Calculated properties

Task: estimate the rev-vdW-DF2 result for AsSeBr [P63mc] (remark: without LO-TO splitting).
Answer: highest optical phonon frequency at Γ 261 cm⁻¹

Q: What does SG4 give for HfZrPt<sub>4</sub>Ni<sub>2</sub> [I4/mmm, #139]?
A: The average volume per atom is 15 Å3/atom.

Task: estimate the HSE06 result for AlSb [P6<sub>3</sub>/mmc, #194] (-2% biaxial strain in the (0001) plane).
Answer: lowest optical-branch frequency at the BZ center (negative for an imaginary mode) 102.8 cm⁻¹

Task: estimate the HSE06 result for SiO<sub>2</sub> [C222<sub>1</sub>, #20] (remark: doubtful: it includes the strain energy of another functional's geometry).
Answer: E<sub>form</sub> -2.9 eV per atom
In experiments on SiO2 (phase not stated), the formation enthalpy is -910.9 kJ/mol, or -3.147 eV/atom (298 K).

Task: estimate the LAK result for LaAuZn<sub>2</sub>Sn [I4mm, #107] (on the lattice of SrAuZn2Sn).
Answer: DOS within ~0.2 eV of E<sub>F</sub> 0.389 states/eV per atom

Task: estimate the r2SCAN+rVV10 result for Lu<sub>2</sub>CrO<sub>6</sub> [I-42m, #121].
Answer: directionally averaged hole effective mass (harmonic mean) 2.180 m₀

Q: What does PBEsol give for NaLaAuAs [F-43m]?
A: The average volume per atom is 23 Å3/atom.

Task: estimate the HSE06 result for Ge<sub>3</sub>Bi<sub>2</sub>Se<sub>2</sub>Te<sub>4</sub> [R3m, #160].
Answer: calculated E<sub>g</sub> 0.2 eV

Q: What does r2SCAN+D4 give for In4AlPAs4 [Imm2] (+1% uniaxial strain along [100])?
A: The energy relative to the unstrained structure is 0.718 meV atom⁻¹ and the stress along the uniaxial loading direction (positive for tension) is 0.867 GPa.

Task: estimate the SOGGA11 result for InAl<sub>2</sub>B<sub>2</sub>N<sub>5</sub> [Imm2, #44] (-3% uniaxial strain along [001]).
Answer: energy relative to the unstrained structure 8.429 meV atom⁻¹ and stress along the uniaxial loading direction (positive for tension) -9.441 GPa

Task: estimate the HSE06+D3 result for YSeI [Pmmn, #59] (-3% biaxial strain in the (001) plane, other dimensions held).
Answer: calculated E<sub>g</sub> 2.9 eV

Q: What does r2SCAN give for In2Ga4AsP3Sb2 [C2]?
A: The average volume per atom is 25 Å3/atom.

Q: What does PET-OMAD-S (machine-learned potential) give for CsLiTeBr4Cl2 [C2]?
A: The polycrystalline shear wave velocity is 1.082 km/s and the θ<sub>D</sub> from elastic constants is 109.9 K.

Task: estimate the MACE-MPA-0 (machine-learned potential) result for CuCdAlTe<sub>3</sub> [Cm, #8].
Answer: lowest optical-branch frequency at the BZ center (negative for an imaginary mode) 43.55 cm⁻¹

Q: What does HSE06 give for TaIrRhZn [I-4m2, #119]?
A: The θ<sub>D</sub> from elastic constants is 364.2 K.

Task: estimate the r2SCAN result for CrGaV<sub>2</sub>O<sub>8</sub> [C2/m, #12].
Answer: highest spin moment of any atom 2.505 μ_B

Q: What does HISS give for HfTiS2Se2 [C2/m]?
A: The calculated E<sub>g</sub> is 1.0 eV.

Q: What does MS-PBEl give for Pt<sub>9</sub>CdIn<sub>2</sub> [P-3m1, #164]?
A: The E<sub>form</sub> is -0.3 eV per atom.

Task: estimate the PBEsol result for VWGe [P-62m, #189].
Answer: lowest optical-branch frequency at the BZ center (negative for an imaginary mode) 74.83 cm⁻¹, basal-plane resistivity due to electron-phonon scattering at 300 K 214.6 uOhm cm, c-axis electron-phonon resistivity at 300 K 88.66 uOhm cm, electron-phonon coupling constant λ 0.697 and mean free path of electrons at 300 K 1.590 nm

Q: What does PET-OMat-S (machine-learned potential) give for WTi<sub>2</sub>C<sub>3</sub> [Amm2, #38]?
A: The E<sub>form</sub> is -0.2 eV per atom.

Q: What does AM05 give for CaRh<sub>3</sub>InGe [P-6m2, #187]?
A: The average volume per atom is 18 Å3/atom.

Task: estimate the r2SCAN+rVV10 result for MgVI<sub>4</sub> [R-3m, #166] (remark: doubtful: it includes the strain energy of another functional's geometry).
Answer: E<sub>form</sub> -1.3 eV per atom

Q: What does PBEsol give for In<sub>2</sub>C<sub>3</sub> [C2/m, #12]?
A: The lowest optical-branch frequency at the BZ center (negative for an imaginary mode) is -53.72 cm⁻¹.

Q: What does WC give for GeSi<sub>5</sub>C<sub>6</sub> [Pmm2, #25]?
A: The average volume per atom is 11 Å3/atom.

Task: estimate the TASK result for ordered Ge<sub>0.25</sub>Sn<sub>0.75</sub>O<sub>2</sub> [C2/m, #12] (on the lattice of HfSn3O8).
Answer: calculated direct band gap 1.726 eV

Q: What does r2SCAN give for KAuC<sub>2</sub> [P4/mmm, #123]?
A: The static k value is 8.

Q: What does HSE06 give for kesterite Cu<sub>2</sub>ZnSnSe<sub>4</sub> [I-4, #82]?
A: The average volume per atom is 23 Å3/atom.
Experiment gives Cu2ZnSnSe4 (I-42m) a volume of 22.93 Å³/atom (diffraction).

Task: estimate the PBEsol result for Cd4STe3 [P3m1] (remark: without LO-TO splitting).
Answer: highest optical phonon frequency at Γ 266 cm⁻¹

Q: What does r2SCAN give for MgAgAl [Cmcm] (on the lattice of MgCuAl) (remark: doubtful: a control may not isolate what it is meant to, or may not be quite as described)?
A: The room-temperature resistivity is 12 uOhm cm.

Task: estimate the HSE06+D3 result for TeAsCl [P63mc] (-1.2% uniaxial strain along [1-100]).
Answer: calculated direct band gap 1.932 eV, energy relative to the unstrained structure 0.886 meV atom⁻¹ and stress along the uniaxial loading direction (positive for tension) -0.871 GPa

Q: What does PBEsol give for ScPtPdZn [I-4m2, #119]?
A: The B<sub>0</sub> is 161 GPa.

Task: estimate the PBEsol result for Hf<sub>3</sub>FeRh<sub>2</sub> [P4/mmm, #123] (remark: doubtful).
Answer: net magnetic moment μ 0.1 μB per atom